DFT results

Within r²SCAN, AlLiB4 (space group P6/mmm) is found to have a calculated band gap of 0.00 eV. Within r²SCAN, MnCuZn2 (space group Fm-3m) is found to have a calculated band gap of 0.00 eV. SnMnF8 (space group Cmmm) was studied in HSE06, where its calculated band gap equals 3.23 eV. Within HSE06+D3, Hg2Na2Te3 (space group I213) is found to have a calculated band gap of 1.14 eV. NiTaB (space group P-62m) was studied in GGA-PBE, where its calculated band gap equals 0.00 eV. Within r²SCAN, MoKF4 (space group C2/c) is found to have a calculated band gap of 2.19 eV. Within r²SCAN, Hg2BaP2 (space group I41/amd) is found to have a calculated band gap of 0.82 eV. Cd2LuCsTe4 (space group P3m1) was studied in HSE06, where its calculated band gap equals 2.06 eV. MgTiB2O6 (space group R-3) was studied in HSE06, where its calculated band gap equals 4.77 eV. Within r2SCAN+D3, strontium selenogallate (space group Cccm) is found to have a calculated band gap of 2.22 eV. Within HSE06, Ba2CuAuAs2 (space group P-3m1) is found to have a calculated band gap of 0.00 eV. Within DD-RSH-CAM with spin-orbit coupling, CsCuO (space group Cmcm) is found to have a calculated band gap of 3.67 eV. AuCdNaO2 (space group C2/m) was studied in HSE06, where its calculated band gap equals 1.81 eV. Mn6V2O11 (space group P-1) was studied in r2SCAN+U, where its calculated band gap equals 1.64 eV. Within r²SCAN, Cu2Rb4Sb3Te8 (space group P-3m1) is found to have a calculated band gap of 0.00 eV. Within r²SCAN, Y4Se5S (space group Pmc21) is found to have a calculated band gap of 0.83 eV. Fe3Zn2Ag5O10 (space group C2) was studied in r²SCAN, where its calculated band gap equals 0.00 eV. Within r²SCAN, La3Rh3As4 (space group I-43d) is found to have a calculated band gap of 0.00 eV. barium hydride nitride (space group R-3m) was studied in GW (G0W0 from HSE06), where its calculated band gap equals 2.43 eV. Within r²SCAN, PdCuAu (space group I4mm) is found to have a calculated band gap of 0.00 eV. HoHO (space group F-43m) was studied in HSE06 (remark: 4f levels left out), where its calculated band gap equals 5.08 eV. Within r2SCANh, dolomite-type MgCdC2O6 (space group R-3) is found to have a calculated band gap of 5.43 eV. Lu2TiO5 (space group C2/c) was studied in HSE06, where its calculated band gap equals 4.67 eV. Within r2SCANh, BaSbO3 (space group R-3) is found to have a calculated band gap of 1.68 eV. When BaSbO3 (breathing-distorted cubic perovskite, Fm-3m) is measured, the smallest direct gap is 2.54 eV (powder, 300 K, diffuse reflectance spectroscopy).